Simulation summary

MACE-MPA-0 (machine-learned potential) gives LiMnNbO4 (space group Imma) (remark: not the ground state) a bulk modulus of 84 GPa. PBEsol gives Hf2Ni (space group #140) a density of states within about 0.2 eV of the Fermi level of 0.976 states/eV per atom. PBE predicts that La2FeAlO6 (space group P4/mmm) (remark: doubtful) has a largest spin moment on one atom of 2.094 μB. AM05 gives CdZnTe2 (space group P63mc) a volume of 31.9 Å³/atom. PBE gives CdB2ZrO6 (space group R-3) (+1% biaxial strain in the (0001) plane) an electron effective mass of 0.65 m_e. EAM (force field) gives FeCoNi2 (space group #51) (-1.6% (001) biaxial strain) a volume of 10.9 Å³/atom. PET-OMat-S (machine-learned potential) predicts that NaAgCl2 (space group #166) has a formation energy of -1.26 eV/atom. MACE-MPA-0 (machine-learned potential) predicts that a sheet of Sb2SeTe2 (+0.5% uniaxial strain along a shortest lattice vector) (remark: without LO-TO splitting) has a highest zone-center phonon of 187 cm-1. r²SCAN predicts that V4Ni3AgO12 (space group #12) has a largest spin moment on one atom of 1.580 μB. r²SCAN predicts that CsCl-type RuSi (4.5 GPa) has a volume of 12.2 Å³/atom. PET-OMat-S (machine-learned potential) gives ZrNbGe2 (space group #71) a volume of 18.3 Å³/atom. PBEsol gives ordered Ge0.625Si0.375 (space group #156) (4 GPa) a volume of 21.0 Å³/atom. PBE predicts that WS2 (space group P63/mmc) has a calculated smallest direct gap of 1.852 eV. In experiments on it, the smallest direct gap is 1.97 eV (roughly, as the A exciton's energy, at an unstated temperature, by spectroscopic ellipsometry, on exfoliated multilayer flakes). AM05 gives In2GaP2As (space group #8) a formation energy of -0.23 eV/atom. PET-OMAD-S (machine-learned potential) predicts that wurtzite SnC has a volume of 15.9 Å³/atom. PBE gives BaHfFe2Si2 (space group #99) a lowest optical phonon at the zone centre (negative if imaginary) of 78.98 cm⁻¹. PBEsol predicts that CsRbSn2Cl6 (space group P4/mmm) (at 1 GPa) has a lattice constant a of 5.429 Å, a lattice constant c of 10.87 Å, a density of 3.465 g/cm³, a mean distance to the nearest neighbour of 2.935 Å, a shortest distance from Rb to its first shell of neighbours of 3.804 Å and a longest distance from Rb to its first shell of neighbours of 3.839 Å. SCAN gives zinc-blende GaAs (+3% (001) biaxial strain) an energy relative to the unstrained cell of 15.15 meV/atom and a mean in-plane stress, positive in tension of 3.401 GPa. PBEsol predicts that cubic SrTiO3 (space group Pm-3m) (+1% biaxial strain in the (001) plane) has a volume of 12.0 Å³/atom. In experiments on unstrained SrTiO3 (Pm-3m), the volume is 11.85 Å³/atom (diffraction). PBE gives Al2B2N3P (space group Amm2) a formation energy of -0.43 eV/atom. revTPSS gives ordered Sn0.5Si0.5O2 (space group #65) a volume of 10.0 Å³/atom. RPBE+SOC predicts that SnPbSi4Ge6 (space group Pm) has a density of states within about 0.4 eV of the Fermi level of 0.051 states/eV per atom. LDA gives KTaO3 (space group #221) (starting from the R3c structure) an energy relative to the Pnma structure of -299.9 meV/atom. SevenNet-l3i5 (machine-learned potential) gives Pb2ZrTiO6 (space group #123) (starting from the P4/mmm structure) a bulk modulus of 163 GPa. Experimentally, PbZr0.5Ti0.5O3 (alloy) has a bulk modulus of 76 GPa (ceramic, sample possibly porous).